LaPbGe (P-6m2) was studied in PET-OMat-S (machine-learned potential), where its formation energy from the elements equals -0.43 eV atom⁻¹.
Within mBJ, GeSi3 (P3) is found to have a computed smallest direct gap of 1.349 eV.
Within PBE+U, double perovskite Ca2WCrO6 is found to have an average volume per atom of 11.9 A^3/atom.
Within PBE, Sr2ZrSnO6 (I4/m) is found to have a formation energy from the elements of -2.71 eV atom⁻¹.
Within PBE, WMoC (P3m1) is found to have a density of states N(E) averaged over approximately EF ± 0.2 eV of 0.459 states/eV per atom and a ⟨vF⟩ of 6.622 10⁵ m/s.
Within PBEsol, a 2D form of zirconium dibromide is found to have a VBM depth below vacuum of 4.29 eV.
InGa3N4 (P3m1) was studied in mBJ, where its me* equals 0.21 m₀.
La2Ru6SiGe3 (P-6m2) (-3.6% biaxial strain in the (0001) plane) was studied in PBE (remark: doubtful), where its energy relative to the unstrained structure equals 37.42 meV atom⁻¹.
Within r²SCAN, In2GaAlO6 (P-6m2) is found to have an elastic modulus C13 of 143.1 GPa, an elastic modulus C33 of 315.7 GPa, an elastic modulus C44 of 112.1 GPa, a Poisson's ratio (Hill) of 0.308, a longitudinal sound velocity vl (polycrystalline) of 7.170 km s⁻¹ and a transverse elastic wave velocity in the polycrystal of 3.780 km s⁻¹.
SnReS3Se (P3m1) was studied in LDA, where its total DOS at the Fermi energy equals 0.605 states/eV per atom, its spin polarization near EF equals 27.99 % and its highest spin moment of any atom equals 0.463 μ_B.
Within PET-OMat-S (machine-learned potential), PtNiGeSi (Pm) is found to have an incompressibility of 137 GPa.
Within r2SCAN+rVV10, WAsI (Pm) (-3% biaxial strain in the (001) plane) is found to have a density of states N(E) averaged over approximately EF ± 0.4 eV of 0.461 states/eV per atom.
Within PBE, Li7Au2N3 (R-3m) (remark: doubtful: the gap is so narrow that the bands may be inverted) is found to have a harmonic average of the effective mass of holes over crystal directions of 1.637 m₀.
Mo2S3Se (P21/m) (+1% uniaxial strain along [010]) was studied in PBE+D3(BJ) (remark: doubtful), where its me* equals 0.88 m₀.
Within PBE, Ge2SiN4 (I-42d) (+1.5% uniaxial strain along [100]) is found to have an energy relative to the unstrained structure of 1.382 meV atom⁻¹ and an axial stress under uniaxial loading (tensile positive) of 2.800 GPa.
ferruccite (sodium fluoroborate) (Cmcm) (+2.4% shear strain between [010] and [001]) was studied in PBEsol (remark: without LO-TO splitting), where its maximum zone-center phonon frequency (no LO-TO splitting) equals 1086 cm^-1.
GaAlSb2 (P-4m2) (at 1 GPa) was studied in PBE, where its cell parameter a equals 4.375 Å, its unit-cell edge length c equals 6.173 Å, its theoretical density equals 4.782 g/cc, its mean NN distance equals 2.676 Å, its smallest first-neighbour distance of gallium equals 2.676 Å and its longest Ga–X distance (X = first-shell neighbor) equals 2.676 Å.
Within HSEsol, SnSi2O6 (C222) is found to have a computed band gap of 4.91 eV.
B4AsPN2 (P-42m) was studied in PET-OMAD-S (machine-learned potential), where its average volume per atom equals 9.1 A^3/atom.
Within PBE, alpha-Sn (Fd-3m) is found to have an average volume per atom of 36.5 A^3/atom. In experiments on it, the volume is 34.19 Å³/atom (diffraction).
Within PBEsol, YScIn2N4 (R-3m) (-3% uniaxial strain along [11-20]) is found to have a static dielectric constant κ of 44.5.
Within Tersoff (force field), zinc-blende gallium nitride (-1.2% biaxial strain in the (110) plane) is found to have an average volume per atom of 11.2 A^3/atom. Measurements on unstrained GaN (P63mc) find a volume of 11.52 Å³/atom (diffraction).
Within mBJ, Li2Be2GeS (P4mm) (remark: doubtful) is found to have a me* of 0.57 m₀.
Within LDA, Zn4S3Se (P3m1) is found to have a harmonic average of the effective mass of holes over crystal directions of 0.356 m₀.